First-principles data

Within GGA-PBEsol, WZrC2 (P3m1) is found to have a near-Fermi-level density of states (DOS, window half-width ≈ 0.4 eV) of 0.358 states/eV per atom.
Within GGA-PBEsol, Al4N3P (Amm2) is found to have a cell volume per atom of 12.6 Å³/atom.
MgGeO2 (Amm2) was studied in DFT-LDA (remark: doubtful: it includes the strain energy of another functional's geometry), where its enthalpy of formation equals -2.02 eV/atom.
A 2D sheet of ReSeTe was studied in GGA-PBEsol (remark: without LO-TO splitting), where its top zone-centre optical mode equals 262 cm⁻¹.
Mg3ZnO4 (Cmmm) was studied in MACE-MPA-0 (machine-learned potential), where its Hill-averaged shear modulus G_H equals 96.08 GPa, its Hill-averaged Young's modulus equals 238.6 GPa, its relative energy vs. the P3m1 polymorph equals -31.50 meV atom⁻¹, its Poisson's ratio (Voigt–Reuss–Hill average) equals 0.242, its isotropic aggregate V_P equals 8.098 km/s and its transverse wave speed c_T in a polycrystalline solid equals 4.726 km/s.
Within PET-OMat-S (machine-learned potential), KMnP (P4/nmm) (under biaxial strain of +1.5% in the (001) plane) (remark: not the ground state) is found to have a strain energy per atom of 1.690 meV atom⁻¹ and an average in-plane stress (tensile positive) of 0.598 GPa.
MoMnN (P2/c) was studied in r²SCAN (remark: doubtful: it includes the strain energy of another functional's geometry), where its energy difference ΔE with respect to the I-4m2 ordered configuration equals 26.30 meV atom⁻¹.
Within DFT-LDA, rock-salt RbH (-3% biaxial strain parallel to (001), zero out-of-plane strain) is found to have a conduction-band effective mass of 0.43 m0.
GaAl7P8 (Pm) (ε = +2% along [010], all other strain components zero) was studied in GGA-PBEsol, where its orientationally averaged effective hole mass (harmonic average) equals 0.418 m0, its strain energy per atom equals 3.797 meV atom⁻¹ and its σ (uniaxial, tension positive) equals 2.937 GPa.
Within GGA-PBEsol, La4Ni3O10 (I4/mmm) (ε_[001] = +0.5%, uniaxial) (remark: doubtful) is found to have a maximum spin magnetic moment on a single atom of 0.205 μ_B.
Within GGA-PBEsol, LaAg2 (P6/mmm) is found to have a cell volume per atom of 23.4 Å³/atom.
Within WC, MnCoPtNi (Pmmm) (under biaxial strain of -1.5% in the (100) plane) is found to have a theoretical electronic band gap of 0.00 eV.
Within rigid-ion Morse (force field), baddeleyite (ZrO2) (under biaxial strain of -1.5% in the (001) plane) is found to have a strain energy per atom of 9.009 meV atom⁻¹ and an average in-plane stress (tensile positive) of -7.910 GPa.
WS3 (P4/nmm) was studied in r²SCAN, where its lowest ω_opt(Γ) (< 0 if imaginary) equals -114.9 cm⁻¹.
Within GGA-PBEsol, CdZnS2 (P3m1) (under biaxial strain of +3% in the (11-20) plane) is found to have an orientationally averaged effective hole mass (harmonic average) of 0.405 m0, a strain energy per atom of 12.91 meV atom⁻¹ and an average in-plane stress (tensile positive) of 3.298 GPa.
Within GGA-PBE, L12 TaRh3 (Pm-3m) is found to have a C44 of 188.7 GPa, a Poisson's ratio (Voigt–Reuss–Hill average) of 0.257, an isotropic aggregate V_P of 5.823 km/s, a transverse wave speed c_T in a polycrystalline solid of 3.330 km/s and a Debye temperature (elastic) of 449.3 K.
VReS4 (P-6m2) (on the lattice of WReS4) was studied in DFT-LDA, where its near-Fermi-level density of states (DOS, window half-width ≈ 0.2 eV) equals 0.912 states/eV per atom and its maximum spin magnetic moment on a single atom equals 0.000 μ_B.
Within PBE0@PBE, NaSbF6 (Fm-3m) is found to have a theoretical lowest direct band-gap energy E_dir of 8.219 eV.
Within PET-OMat-S (machine-learned potential), RuPtNi2Al8 (C2) is found to have a compression modulus of 89 GPa.
Zr2SnPtS8 (C2/m) was studied in GGA-PBE, where its theoretical lowest direct band-gap energy E_dir equals 0.719 eV.
Hf3TiC4 (Pm-3m) was studied in MACE-MPA-0 (machine-learned potential) (remark: without LO-TO splitting), where its top zone-centre optical mode equals 606 cm⁻¹.
Within GGA-PBEsol, BaPbTi2O6 (I4mm) is found to have a lowest ω_opt(Γ) (< 0 if imaginary) of 57.06 cm⁻¹, an orientationally averaged electronic relative permittivity ε_r,∞ of 6.811, a zero-frequency electronic refractive index (directional average) of 2.610 and a double refraction (n_e − n_o) of -0.127.
Sr2ZrTiO6 (P4/mcc) (under biaxial strain of +1% in the (001) plane) was studied in GGA-PBEsol, where its a equals 5.662 Å, its length of lattice vector c equals 8.097 Å, its crystal density equals 5.251 g/cm^3, its average nearest-neighbour interatomic distance equals 2.114 Å, its shortest Sr–neighbor distance in the first coordination shell equals 2.617 Å and its distance from Sr to its farthest first-shell neighbor equals 3.099 Å.
BaCr2Sb2O7 (C2) was studied in PBE+U, where its a equals 9.352 Å, its lattice parameter b equals 5.946 Å, its length of lattice vector c equals 8.816 Å and its cell angle beta (conventional cell) equals 112.6 degrees.
In2Ga2AlN5 (Imm2) was studied in GFN1-xTB (tight binding), where its Hill-averaged shear modulus G_H equals 41.16 GPa and its Hill-averaged Young's modulus equals 107.1 GPa.
Ga2TeSe (P-6m2) (under biaxial strain of -1.2% in the (0001) plane) was studied in GW (G₀W₀@PBE), where its theoretical electronic band gap equals 1.09 eV. Measurements on GaTe0.5Se0.5 (alloy, monoclinic, C2/m) find a band gap of 1.8 eV (nanostructure, photoluminescence).
CoGa2O4 (Fd-3m) was studied in revPBE, where its theoretical electronic band gap equals 0.76 eV. In the lab, it shows an optical gap of 3.55 eV (single crystal, melt-grown bulk, ellipsometry).
A 2D sheet of BiSbSe3 was studied in r2SCAN+SOC (remark: doubtful), where its valence band maximum below the vacuum level equals 5.75 eV.
CdZn3O4 (Pm) (ε_[010] = +2%, uniaxial) was studied in GGA-PBEsol, where its cell volume per atom equals 12.9 Å³/atom.
Within PET-OMAD-S (machine-learned potential), Ni2PAs (P-6m2) (+3% biaxial strain in the (0001) plane) is found to have a strain energy per atom of 16.62 meV atom⁻¹ and an average in-plane stress (tensile positive) of 6.606 GPa.
RbHS (P2_1/m) (in the KHS lattice) was studied in HSE06@PBE, where its theoretical electronic band gap equals 4.53 eV.
VS2 (Pa-3) was studied in r²SCAN (remark: doubtful: it includes the strain energy of another functional's geometry), where its relative energy vs. the Imma polymorph equals -172.8 meV atom⁻¹.